DFT results

We ran GFN1-xTB (tight binding) on C1 N1 Ti2 (No. 166) ((0001)-plane biaxial strain: +3%, cell clamped out of plane) and found that its energy relative to the unstrained cell is 30.45 meV/atom and its mean in-plane stress, positive in tension is 15.20 GPa. When Ni3TeO6 (nickel orthotellurate) (No. 146) is calculated with CHGNet 0.3.0 (machine-learned potential), the volume is 10.8 Å³/atom. In experiments on it, the volume is 10.34 Å³/atom (diffraction). When Cu1 Ru1 (No. 156) is calculated with MACE-MPA-0 (machine-learned potential), the bulk modulus is 201 GPa. We ran SevenNet-0 (machine-learned potential) on Gd3CeO4 (Amm2) (at 5 GPa) and found that its volume is 18.6 Å³/atom. We ran PBEsol on Nb2 P3 Ta1 (No. 187) (remark: doubtful) and found that its density of states within about 0.2 eV of the Fermi level is 0.210 states/eV per atom. We ran MACE-MPA-0 (machine-learned potential) on O6 Pb1 Sn2 Sr1 (No. 25) (remark: without LO-TO splitting) and found that its highest zone-center phonon frequency is 694 cm-1. We ran r²SCAN on C4 Si7 Sn1 (No. 156) and found that its density of states within about 0.4 eV of the Fermi level is 0.190 states/eV per atom. When Al1 Ga1 In2 P4 (No. 115) (under biaxial strain of -1% in the (001) plane) is calculated with r²SCAN (remark: doubtful), the mean electron effective mass is 0.15 m_e. When Ba2 F3 N3 Ti2 (No. 8) (under biaxial strain of +2.4% in the (010) plane) is calculated with LDA, the density of states within about 0.2 eV of the Fermi level is 0.266 states/eV per atom. When Sb2 Se1 Te2 (No. 166) (same cell size and shape as Ga2SeTe2) is calculated with PBE+D3(BJ) (remark: doubtful), the density of states within about 0.2 eV of the Fermi level is 0.054 states/eV per atom. We ran rVV10 on PbZrO3 (PZO) (No. 99) (remark: doubtful) and found that its density is 7.644 g/cm³ and its lattice constant c is 4.301 Å. As measured, PbZrO3 (Pbam) has a density of 8.3 g/cm³. When Ca1 Cd4 Hf1 Sb4 (No. 10) is calculated with MACE-MPA-0 (machine-learned potential) (remark: doubtful: it relaxed to a cell whose proportions differ from the given one's by over 8%), the bulk modulus is 45 GPa. We ran r²SCAN on C4 Hf1 Si3 (No. 156) (20 GPa) (remark: doubtful) and found that its mean electron effective mass is 0.79 m_e. We ran PBE on ScInN2 (P4/mmm) and found that its shear modulus (Hill average) is 111.7 GPa, its Young's modulus (Hill average) is 276.9 GPa, its elastic constant C11 is 355.5 GPa, its elastic constant C12 is 66.99 GPa and its elastic constant C13 is 120.0 GPa. We ran PBEsol on delafossite AgTaN2 (No. 166) (under biaxial strain of +1% in the (11-20) plane) and found that its mean electron effective mass is 0.32 m_e. We ran PBEsol on orthorhombic perovskite potassium niobate (sheared by +2.25% between the [100] and [010] axes) and found that its computed smallest direct gap is 2.742 eV. We ran MACE-MPA-0 (machine-learned potential) on Ba3CaN2O (P4/mmm) (remark: without LO-TO splitting) and found that its highest zone-center phonon frequency is 367 cm-1. We ran PBE on Co4 Ge6 Li1 (No. 121) and found that its largest spin moment on one atom is 0.000 μB. When Mo1 Si6 W2 (No. 21) (under biaxial strain of +2.4% in the (100) plane) is calculated with PBEsol (remark: without LO-TO splitting), the highest zone-center phonon frequency is 404 cm-1. We ran PBEsol on 51R-silicon carbide (+1.5% uniaxial strain parallel to [0001]) and found that its mean electron effective mass is 0.49 m_e. Experimentally, unstrained SiC (α, wurtzite, P63mc) has an electron mass of 0.6 m_e. When B1 Si1 Sn1 Zr6 (No. 189) is calculated with PBEsol, the density is 6.769 g/cm³, the mean distance to the nearest neighbour is 2.710 Å, the lattice constant a is 7.421 Å and the lattice constant c is 7.252 Å. We ran PBEsol on Al1 As3 In2 (No. 119) and found that its bulk modulus is 61 GPa. When Hf1 S8 Sn1 W2 (No. 12) is calculated with PBEsol, the density of states within about 0.4 eV of the Fermi level is 0.399 states/eV per atom. When Ge2 Se1 Te1 (No. 31) (sheared by +2.25% between the [001] and [010] axes) is calculated with HSE06@PBE, the computed smallest direct gap is 0.967 eV.